orthorhombic Sc₃LaGe₄Si₄ (space group C222) by PBE -> mean distance from Sc to its 12 nearest neighbours 3.098 Å
NiSi2 (space group Fm-3m), (111) surface, 18.7 Å film by PBE -> density of states within about 0.2 eV of the Fermi level 0.309 states/eV per atom
(010)-oriented orthorhombic ordered PdSi₀.₅Ge₀.₅ surface (space group Pmc2₁), slab thickness = 6.2 Å by LDA -> work function 4.46 eV
monoclinic ordered Ga₀.₅Al₀.₅BN₂ (space group Cm) by PBEsol -> formation energy -0.88 eV/atom
wurtzite GaN (space group P63mc) by r2SCAN -> calculated band gap 2.27 eV [measured: band gap 3.42 eV (wurtzite, 300 K)]
rhombohedral AlInS₃ (space group R3c), In-site Ti (Ti_In), 1 of 6 replaced by PBEsol -> lattice constant a 6.269 Å, lattice constant c 16.74 Å, mean distance from the doped site to its 6 nearest neighbours 2.465 Å, change in volume per atom -1.312 %
(100)-oriented tetragonal ordered AlP₀.₄As₀.₆ surface (space group I4̄m2), slab thickness = 7.9 Å by PET-MAD-S 1.6+D3(BJ) (machine-learned potential) -> surface energy 1.04 J/m2
NiAs-type AlAs (space group P63/mmc), neutral Al interstitial, 72-atom cell, As-rich by revPBE+D3(BJ) (remark: doubtful: it includes the strain energy of another functional's geometry) -> formation energy 1.13 eV
ZrTiS2Se2 (space group Pm) by PW91 (remark: doubtful) -> density of states within about 0.2 eV of the Fermi level 0.132 states/eV per atom
(0001)-oriented hexagonal germanium dioxide surface, slab thickness = 9.4 Å by HSE06@PBE -> calculated band gap 4.90 eV [measured: bulk GeO2 (hexagonal, quartz type, P3121): band gap 6.6 eV]
stishovite (SiO2) (space group P42/mnm), (110) surface, 5.9 Å film by LDA -> ionization potential 8.42 eV [measured: SiO2 (amorphous): ionisation energy 9.4 eV]
W₃Ge₂Si₄, (100)-oriented film, approximately 12 Å in thickness, {112}-oriented with respect to the parent tetragonal axes by LDA -> density of states within about 0.2 eV of the Fermi level 0.418 states/eV per atom
(112̄0)-oriented trigonal ordered GaP₀.₅As₀.₅ surface (space group P3m1), slab thickness = 7.8 Å by PBEsol -> electron affinity 3.88 eV
(110)-oriented orthorhombic ReTaS₂Te₂ surface (space group Imm2), slab thickness = 10.2 Å by r2SCAN (remark: doubtful: it includes the strain energy of another functional's geometry) -> surface energy 0.46 J/m2
cubic zinc telluride (space group F4̄3m) by PBEsol -> calculated widest gap near the Fermi level 0.984 eV, calculated gap between filled and empty levels 0.984 eV [measured: band gap 2.26 eV]
tetragonal Al₅NiPt₂Ru₂ (space group P4mm) by r2SCAN -> calculated band gap 0.00 eV